{"compound": "Sn3O4", "space_group": "P21/c, #14", "lab value": "Sn3O4 (P21/c): band gap 2.46 eV (powder, nanostructure, UV-vis diffuse reflectance)", "method": "HSE06", "calculated largest spacing between adjacent energy levels near the Fermi level [eV]": 2.483, "calculated occupied-unoccupied gap [eV]": 2.483}
{"compound": "NaSr2InBr6", "space_group": "R3, #146", "system": "point defect v(Sr) (q = 0) (site 1 of 2), 30-atom cell", "method": "HSE06", "calculated largest spacing between adjacent energy levels near the Fermi level [eV]": 2.829, "calculated occupied-unoccupied gap [eV]": 2.829}
{"compound": "BeCd3S2Te2", "space_group": "R3m, #160", "system": "point defect H(i) (q = 0), 32-atom cell", "method": "HSE06", "calculated largest spacing between adjacent energy levels near the Fermi level [eV]": 1.209, "calculated occupied-unoccupied gap [eV]": 0.000}
{"compound": "OsHCl6", "space_group": "C2/m, #12", "system": "point defect Mn(Os), 1 in 4", "method": "HSE12", "calculated largest spacing between adjacent energy levels near the Fermi level [eV]": 0.958, "calculated occupied-unoccupied gap [eV]": 0.516, "total magnetic moment per cell [Bohr magnetons]": 1, "maximum local spin moment [Bohr magnetons]": 3.119}
{"compound": "TlCu2InCl6", "space_group": "R-3, #148", "system": "point defect He(i) (q = 0), 40-atom cell", "method": "HSE06", "calculated largest spacing between adjacent energy levels near the Fermi level [eV]": 2.789, "calculated occupied-unoccupied gap [eV]": 2.789}
{"compound": "HP3-SiS2", "method": "r2SCAN", "calculated largest spacing between adjacent energy levels near the Fermi level [eV]": 3.535, "calculated occupied-unoccupied gap [eV]": 3.535}
{"compound": "1T-HfS2", "space_group": "P-3m1", "system": "Mn substituting for Hf, 1 in 9", "lab value": "undoped HfS2 (P-3m1): band gap 2.06 eV (20 K, transmittance and thermoreflectance)", "method": "HSE06", "calculated largest spacing between adjacent energy levels near the Fermi level [eV]": 1.068, "calculated occupied-unoccupied gap [eV]": 1.068, "total magnetic moment per cell [Bohr magnetons]": 3, "maximum local spin moment [Bohr magnetons]": 3.488}
{"compound": "Cu2SiS3", "space_group": "Cmc21, #36", "lab value": "Cu2SiS3 (Cc): band gap 2.56 eV (powder)", "method": "HSE06+SOC", "calculated largest spacing between adjacent energy levels near the Fermi level [eV]": 2.500, "calculated occupied-unoccupied gap [eV]": 2.500}
{"compound": "ordered LiIn0.5Ga0.5Se2", "space_group": "I-4, #82", "system": "point defect v(In) (q = 0), 40-atom cell", "method": "HSE06", "remark": "doubtful", "calculated largest spacing between adjacent energy levels near the Fermi level [eV]": 1.118}
{"compound": "Al4AsSb3", "space_group": "P3m1", "system": "neutral Sb vacancy (site 2 of 3), 72-atom cell", "method": "HSE06", "remark": "doubtful", "calculated largest spacing between adjacent energy levels near the Fermi level [eV]": 0.536, "total magnetic moment per cell [Bohr magnetons]": 1}
{"compound": "Cs6OTe2", "space_group": "P-3, #147", "method": "r2SCAN", "calculated largest spacing between adjacent energy levels near the Fermi level [eV]": 2.090, "calculated occupied-unoccupied gap [eV]": 2.090}
{"compound": "ordered In0.5Al0.5N", "space_group": "Cm, #8", "lab value": "In0.5Al0.5N (alloy, wurtzite, P63mc): optical gap 2.56 eV (film, sputtered on sapphire, degenerate n-type 10^20-10^21 cm-3, Burstein-Moss shifted)", "method": "AM05", "calculated largest spacing between adjacent energy levels near the Fermi level [eV]": 1.364, "calculated occupied-unoccupied gap [eV]": 1.364}
{"compound": "InAlSb2", "space_group": "Pm", "method": "HSE06", "calculated largest spacing between adjacent energy levels near the Fermi level [eV]": 1.207, "calculated occupied-unoccupied gap [eV]": 1.207}
{"compound": "YGaO3", "space_group": "C2/c, #15", "method": "r2SCAN", "calculated largest spacing between adjacent energy levels near the Fermi level [eV]": 4.024, "calculated occupied-unoccupied gap [eV]": 4.024}
{"compound": "WMoS3Se", "system": "neutral S vacancy (site 3 of 3) in a sheet, 36-atom cell", "method": "r2SCAN", "calculated largest spacing between adjacent energy levels near the Fermi level [eV]": 1.154, "calculated occupied-unoccupied gap [eV]": 1.154}
{"compound": "K2HgGeSe4", "space_group": "I-42m, #121", "system": "point defect S(Se), 1 in 16", "method": "PBEsol", "calculated largest spacing between adjacent energy levels near the Fermi level [eV]": 1.414, "calculated occupied-unoccupied gap [eV]": 1.414}
{"compound": "HP-Bi2O3", "system": "point defect Cd(Bi) (5-fold site), 6.25% Cd", "lab value": "undoped Bi2O3 (P21/c): band gap 2.8 eV (approximate)", "method": "LDA", "calculated largest spacing between adjacent energy levels near the Fermi level [eV]": 1.815, "calculated occupied-unoccupied gap [eV]": 0.000}
{"compound": "Sr3Sn2O7", "space_group": "Cmcm, #63", "method": "DD-RSH-CAM", "calculated largest spacing between adjacent energy levels near the Fermi level [eV]": 5.396, "calculated occupied-unoccupied gap [eV]": 5.396}
{"compound": "BiGaO3", "space_group": "Pmc21, #26", "system": "point defect v(O) (q = 0) (site 3 of 3), 30-atom cell", "method": "HISS+SOC", "calculated largest spacing between adjacent energy levels near the Fermi level [eV]": 2.140, "calculated occupied-unoccupied gap [eV]": 2.140}
{"compound": "NaRhSe2", "space_group": "R-3m, #166", "system": "point defect Ni(Rh), 1 in 7", "method": "ωB97X", "calculated largest spacing between adjacent energy levels near the Fermi level [eV]": 2.150, "calculated occupied-unoccupied gap [eV]": 0.000, "total magnetic moment per cell [Bohr magnetons]": 1, "maximum local spin moment [Bohr magnetons]": 1.251}
{"compound": "CaCu2O4", "space_group": "I41/a, #88", "method": "TASK", "calculated largest spacing between adjacent energy levels near the Fermi level [eV]": 0.999, "calculated occupied-unoccupied gap [eV]": 0.999}
{"compound": "SnSSe", "space_group": "P3m1, #156", "system": "point defect P(Se) (site 4 of 4), 8.33% P", "lab value": "SnSSe (alloy, P-3m1): band gap 1.59 eV (nanostructure, diffuse reflectance)", "method": "r2SCAN+rVV10", "remark": "doubtful: the moment doesn't fit the electron count, so bands are partly filled on this k-mesh", "calculated largest spacing between adjacent energy levels near the Fermi level [eV]": 0.453, "calculated occupied-unoccupied gap [eV]": 0.000}
{"compound": "chalcopyrite CuBSe2", "method": "DD-RSH-CAM", "calculated largest spacing between adjacent energy levels near the Fermi level [eV]": 2.639, "calculated occupied-unoccupied gap [eV]": 2.639}
{"compound": "Y2VPO8", "space_group": "I-4m2, #119", "system": "point defect S(O) (next to 1 P), 1 in 24", "method": "GW (G₀W₀@r2SCAN)", "calculated largest spacing between adjacent energy levels near the Fermi level [eV]": 5.179, "calculated occupied-unoccupied gap [eV]": 5.179}
{"compound": "CsNa2H3", "space_group": "Immm, #71", "system": "point defect Pb(Na), 1 in 18", "method": "DD-RSH-CAM", "remark": "doubtful", "calculated largest spacing between adjacent energy levels near the Fermi level [eV]": 2.667}
{"compound": "CsInBr3", "space_group": "R-3, #148", "system": "point defect v(Br) (q = 0), 30-atom cell", "method": "vdW-DF-cx", "calculated largest spacing between adjacent energy levels near the Fermi level [eV]": 0.269, "calculated occupied-unoccupied gap [eV]": 0.000}
{"compound": "Ga2Te5", "space_group": "I4/m, #87", "lab value": "Ga2Te5 (I4/m): smallest direct gap 1.36 eV (film, optical absorption corrected for scattering)", "method": "r2SCAN+rVV10", "calculated largest spacing between adjacent energy levels near the Fermi level [eV]": 1.175, "calculated occupied-unoccupied gap [eV]": 1.175}
{"compound": "chalcopyrite CuGaTe2", "lab value": "band gap 1.24 eV (chalcopyrite, direct)", "method": "HSE12", "calculated largest spacing between adjacent energy levels near the Fermi level [eV]": 1.760, "calculated occupied-unoccupied gap [eV]": 1.760}
{"compound": "NaAg2Cl3", "space_group": "I4/mmm, #139", "system": "point defect I(Cl) (next to 5 Ag and 1 Na), 1 in 15", "method": "HSE06", "calculated largest spacing between adjacent energy levels near the Fermi level [eV]": 2.653, "calculated occupied-unoccupied gap [eV]": 2.653}
{"compound": "InGa5PAs5", "space_group": "Pm, #6", "system": "point defect Al(Ga) (site 4 of 5), 1 in 10", "method": "r2SCAN", "calculated largest spacing between adjacent energy levels near the Fermi level [eV]": 1.002, "calculated occupied-unoccupied gap [eV]": 1.002}
{"compound": "In5AlP4As2", "space_group": "Pm, #6", "method": "SG4", "calculated largest spacing between adjacent energy levels near the Fermi level [eV]": 0.505, "calculated occupied-unoccupied gap [eV]": 0.505}
{"compound": "SrHfP2O8", "space_group": "C2/m, #12", "method": "HSE06", "calculated largest spacing between adjacent energy levels near the Fermi level [eV]": 6.612, "calculated occupied-unoccupied gap [eV]": 6.612}